Calculations on ordered Al₀.₅Ga₀.₅Sb (P3m1, #156) (superlattice period 3 + 3) with PBEsol yield a mean atomic volume of 28.9 Å³ per atom.
Calculations on Zn₂HgCdS₄ (P3m1, #156) (superlattice period 1 + 1) with PET-MAD-S 1.6+D3(BJ) (machine-learned potential) yield a mean atomic volume of 22.2 Å³ per atom.
Calculations on AlCuPt₂ (P4/mmm, #123) with LDA yield a mean atomic volume of 13.3 Å³ per atom.
Calculations on AlScLa₂O₆ (P4/mmm, #123) (superlattice period 2 + 2) with PBE yield a mean atomic volume of 12.3 Å³ per atom.
Calculations on L12 FeNi₃ (Pm-3m, #221) with PET-OMat-S (machine-learned potential) yield a mean atomic volume of 11.0 Å³ per atom. In experiments on it, the volume is 11.14 Å³/atom (diffraction).
Calculations on CuNiCo (P3m1, #156) with PBEsol yield a mean atomic volume of 10.7 Å³ per atom.
Calculations on InAlSc₄N₆ (Pmmm, #47) (superlattice period 1 + 1) with PBE yield a mean atomic volume of 11.3 Å³ per atom.
Calculations on PtNiFe₄B₆ (C2/m, #12) (superlattice period 2 + 2) with MACE-MPA-0 (machine-learned potential) yield a mean atomic volume of 8.4 Å³ per atom.
Calculations on ordered Sn₀.₁₂₅Ge₀.₁₂₅Si₀.₇₅ (P3m1, #156) (superlattice period 3 + 3) with GFN1-xTB (tight binding) yield a mean atomic volume of 23.3 Å³ per atom.
Calculations on TaInSeS (Pmc21) (2 + 2 superlattice) with AM05 yield a mean atomic volume of 22.0 Å³ per atom.
With MACE-MPA-0 (machine-learned potential), we obtain for Lu₂ScLaO₆ (P3m1, #156) (superlattice period 1 + 1) a mean atomic volume of 13.3 Å³ per atom.
With PBEsol, we obtain for ZnAgMn₆C₂ (P4/mmm, #123) a mean atomic volume of 11.5 Å³ per atom.